First-principles data

- LaPdInGa₂ (Imm2), +4.5% equibiaxial strain in (100): SevenNet-l3i5 (machine-learned potential) volume 23 Å³/atom
- Ba₃Mg₂Cu₂As₄ (P3̄m1): DFT (r2SCAN) volume 26 Å³/atom
- W₃Co₃Al₂ (R32): EAM (force field) elastic constant C44 67.86 GPa, Poisson's ratio (Hill average) 0.355, longitudinal speed of sound in a polycrystal 4.824 km/s, transverse speed of sound in a polycrystal 2.285 km/s, elastic Debye temperature 310.9 K
- LiBrF₆ (R3̄m): DFT-PBEsol formation energy -1.4 eV/atom
- Cr₉Ir (C2/m): DFT-PBEsol (remark: doubtful) net magnetic moment 0.2 μB/atom
- Cu₂Cr₃VS₈ (R3̄m): DFT-PBEsol volume 16 Å³/atom
- tetragonal CHN, pressurized to 2 GPa: optB86b-vdW mean electron effective mass 1.36 m_e
- Hf5Mn4Cu (P4/mmm), +1.2% uniaxial strain along [110]: HSEsol calculated band gap 0.0 eV
- Pb₂Sn₂MgCdSe₆ (C2): DFT (r2SCAN) volume 26 Å³/atom
- W18O49 (P2/m), +0.75% biaxial strain in the (001) plane: hybrid DFT (HSE06) (remark: doubtful: the cell isn't fully relaxed) volume 13 Å³/atom; vs experiment: unstrained W18O49 (P2/m): volume 13.16 Å³/atom (diffraction)
- PuIr₂Si₂ (P4/nmm), +1.5% [110] uniaxial strain: MACE-MPA-0 (machine-learned potential) (remark: not the ground state) energy relative to the unstrained cell 1.206 meV/atom, uniaxial stress, positive in tension 1.474 GPa
- BaMg2Au2 (I4/mmm), -0.75% uniaxial strain along [001]: DFT (LDA) volume 24 Å³/atom
- Fe5Tl (P4/mmm): PET-OMat-S (machine-learned potential) elastic constant C44 60.68 GPa, Poisson's ratio (Hill average) 0.334, longitudinal speed of sound in a polycrystal 3.987 km/s, transverse speed of sound in a polycrystal 1.991 km/s, elastic Debye temperature 278.6 K
- CuAgSc₂S₃Te (Cm), constrained to the CuAgAl₂S₃Te lattice: sX-LDA calculated band gap 1.3 eV
- PbMgSeTe (Pmn21): DFT (r2SCAN) elastic Debye temperature 158.9 K
- CaLaPd₂As₂ (P3̄m1): PBEsol+SOC density of states within about 0.2 eV of the Fermi level 0.332 states/eV per atom
- HfZrSiP (P6̄m2): PET-MAD-S 1.6 (machine-learned potential) (remark: without LO-TO splitting) highest zone-center phonon frequency 373 cm-1
- V2OH2F2 (C2/c): r²SCAN0 calculated band gap 4.0 eV
- Hf₂Se (P6₃/mmc): optPBE-vdW density of states within about 0.2 eV of the Fermi level 0.375 states/eV per atom
- Hf₃C₂Sb (P6₃/mmc), (0001) plane strained biaxially by +1.5%, remaining dimensions unchanged: DFT (r2SCAN) density of states within about 0.4 eV of the Fermi level 0.343 states/eV per atom, mean in-plane stress, positive in tension 5.843 GPa
- ZrSnS₂Se₂ (C2/m): DFT (r2SCAN) (remark: doubtful: it includes the strain energy of another functional's geometry) formation energy -1.0 eV/atom
- BiI3-type FeCl₃: HSEsol (remark: not the ground state) calculated band gap 2.6 eV
- cubic BaTiO₃: M08-SO onset of strong absorption (10 per μm) 6.614 eV, reflectance at 589 nm 11.80 %, refractive index at 589 nm 2.047, extinction coefficient at 589 nm 0.000, refractive index at 193 nm 2.642, extinction coefficient at 193 nm 0.039; vs experiment: refractive index 2.42 (cubic, mean index)
- UPd₅Al₂ (I4/mmm): hybrid DFT (HSE06) density of states within about 0.2 eV of the Fermi level 0.206 states/eV per atom, spin polarisation near the Fermi level 0.22 %, largest spin moment on one atom 1.921 μB